Calculated properties

Crystal & Symmetry & System & Method & Remark & Result & experimental value \\
\hline
TaNbWC$_3$ & No. 156 & -1.5% (0001) biaxial strain & r²SCAN & - & mean atomic volume 10.7 Å^3/atom & - \\
MoWS$_4$ & No. 187 & +2% (0001) biaxial strain & PET-MAD-S 1.6+D3(BJ) (machine-learned potential) & without LO-TO splitting & highest phonon wavenumber at q = 0 (without LO–TO splitting) 431 cm^-1 & - \\
WMo2TaTe8 & Pm & - & PBE+D3(BJ) & - & mean density of states in a window of roughly ±0.4 eV centred on E$_F$ 0.336 states/eV per atom & - \\
scandium aluminate (ScAlO$_3$) & No. 12 & - & GGA-PBEsol & - & density ρ 3.551 g/cm³; mean nearest-neighbour (NN) spacing 1.829 Å; a-axis length 12.60 Å; b-axis lattice constant 3.116 Å; lattice parameter c 5.839 Å; β (conventional cell) 101.8 deg & ScAlO3 (perovskite, Pnma): density = 4.28 g/cm³ \\
In3GaP2As2 & P-4m2 & +3% shear strain between [100] and [001] & GGA-PBE & - & strain energy 2.813 meV/atom; shearing stress 1.163 GPa & - \\
InAlO3 & P63/mmc & at 4.5 GPa & rSCAN & - & electron effective mass m* 0.30 m_0 & - \\
Ga3Al3N5P & P3m1 & - & HSE & - & computed band gap 0.00 eV & - \\
LiLaIn6 & P4/mmm & +2% uniaxial strain along [110] & GGA-PBEsol & doubtful: the k-mesh, or the interpolation on it, may be too coarse; without LO-TO splitting & highest phonon wavenumber at q = 0 (without LO–TO splitting) 225 cm^-1 & - \\
cubic lanthanum aluminate & - & [001]–[110] shear strain: +3.38% & HSE06@PBE & - & computed band gap 5.04 eV & unstrained LaAlO3 (R-3c): band gap = 5.6 eV (single crystal, optical measurement) \\
HfZr2N3 & P-3m1 & +2.4% uniaxial strain along [11-20], other dimensions held & PET-OMAD-S (machine-learned potential) & - & strain energy 8.317 meV/atom; stress along the uniaxial loading direction (positive for tension) 9.275 GPa & - \\
TiMoS$_4$ & No. 187 & -1.5% uniaxial deformation along [1-100] & rev-vdW-DF2 & doubtful & mean density of states in a window of roughly ±0.2 eV centred on E$_F$ 0.176 states/eV per atom & - \\
WNbTe₄ & P6̄m2 & - & rev-vdW-DF2 & - & mean density of states in a window of roughly ±0.2 eV centred on E$_F$ 0.546 states/eV per atom & - \\